First-principles data

Calculations on S_{Te} (site 2 of 2) in Pt3Se4Te2 (R3) (1-in-8 replacement) with HSE06+D3(BJ) (remark: doubtful: it includes the strain energy of another functional's geometry) yield a ΔE_sub of 0.1 eV. With hybrid DFT (HSE06), we obtain for the (110) surface of CaPtP (Pmc21) (7.7 Å film) (remark: doubtful: it includes the strain energy of another functional's geometry) a surface formation energy of 1.3 J/m^2. Calculations on Ga5InPt10 (P2/m) with hybrid DFT (HSE06) yield a computed bandgap of 0.0 eV. With hybrid DFT (HSE06), we obtain for Ti_{Zr} (4-fold site) in Zr3GeO8 (I-42m) (1-in-6 replacement) a computed maximum bandgap in the neighbourhood of the Fermi energy of 4.883 eV and a computed energy gap between occupied and unoccupied states of 4.883 eV. Calculations on the (010) facet of VMgO3 (Cmcm) (slab thickness = 20.3 Å) with MS1 yield an electron affinity (EA) of 3.5 eV. With DFT-PBEsol, we obtain for PtAuAgZn (P4mm) a formation energy of -0.2 eV per atom. With rVV10, we obtain for Ti2Hf3S4Se6 (Cm) a volume per atom of 23 Å³/atom. Calculations on the (110) facet of InHfSc2 (P4/mmm) (slab thickness = 9.2 Å) with DFT-PBEsol yield a work function Φ of 3.8 eV. Calculations on TaCaN2 (R-3m) with PET-MAD-S 1.6 (machine-learned potential) yield a C44 of 135.2 GPa, a Voigt-Reuss-Hill Poisson ratio ν_VRH of 0.223, a polycrystalline P-wave velocity of 6.818 km s⁻¹, a polycrystalline transverse sound velocity of 4.069 km s⁻¹ and a Debye temperature from elastic constants of 583.9 K. Calculations on inverse perovskite Sr3GeO (Pnma) with DFT (r2SCAN) yield a unit cell dimension a of 7.152 angstrom, a unit cell dimension b of 10.11 angstrom and a cell length c of 7.134 angstrom. When it is measured, a = 7.15, b = 10.1, c = 7.13 Å (X-ray diffraction, on the paper's own axes). With DFT-PBEsol, we obtain for SnAgY2 (P4/mmm) an average DOS within approximately ±0.4 eV of the Fermi level of 0.797 states/eV per atom. Calculations on Ga5N3Se3 (Pmm2) with DFT (r2SCAN) yield a spectral reflectance at 589 nm of 24.34 %, a refractive index n (λ = 589 nm) of 2.919, an absorption index k at 589 nm of 0.269, a refractive index n (λ = 193 nm) of 2.404 and an absorption index k at 193 nm of 2.066. Calculations on Sr_{Sc} in Sc4C3 (I-43d) (1-in-16 replacement) with DFT (r2SCAN) yield a ΔE_sub of 3.6 eV. With HSE12, we obtain for Pd4Zr3SbPAs2 (Fmm2) (remark: doubtful: it includes the strain energy of another functional's geometry) a ΔH_mix relative to Zr3Pd4Sb2As2 (I-42m) and Zr3Pd4P2As2 (I-42m) of 10.26 meV per atom. Calculations on BeMg3S4 (I-42m) with hybrid DFT (HSE06) yield an electron effective mass m* of 0.43 m₀. Calculations on C_{N} in IrLaSiN (P4/nmm) (1-in-8 replacement) with v2-sregTM yield an average DOS within approximately ±0.4 eV of the Fermi level of 0.317 states/eV per atom. Calculations on Pd4VTi (C2/m) with hybrid DFT (HSE06) (remark: doubtful: it includes the strain energy of another functional's geometry) yield a ΔH_mix relative to VPd2 (Immm) and TiPd2 (Immm) of 28.67 meV per atom. Calculations on the (110) facet of ZnZrHfMg (P4mm) (slab thickness = 10.9 Å) with hybrid DFT (HSE06) yield a computed bandgap of 0.0 eV. Calculations on the (110) surface of NbNi2Sn (Fm-3m) (8.7 Å film) with DFT (r2SCAN) yield a surface formation energy of 1.4 J/m^2. With DFT-PBEsol, we obtain for Sn substituting for Ga (next to 12 Ga) in HfGa7 (Fm-3m) (1 in 28) a ΔE_sub of 0.5 eV. With PBEsol+DMFT, we obtain for Ni7Co (P-6m2) a max. long-lived d moment (PM state) of 1.264 Bohr magnetons and a largest instantaneous d-shell magnetic moment of 1.753 Bohr magnetons. With DFT-PBEsol, we obtain for Ni5Pt5Co2Fe4 (Amm2) an average DOS within approximately ±0.4 eV of the Fermi level of 0.868 states/eV per atom, a spin polarization around the Fermi energy of -48.05 % and a largest on-site spin moment of 2.986 Bohr magnetons. With PET-OMAD-S (machine-learned potential), we obtain for Sc8Sn3GeSe4 (R-3m) a volume per atom of 21 Å³/atom. With HSE06+D3(BJ), we obtain for neutral S_{Mo} (site 2 of 2) in NbMo2VS8 (Cm) (24-site supercell) an average DOS within approximately ±0.4 eV of the Fermi level of 0.244 states/eV per atom.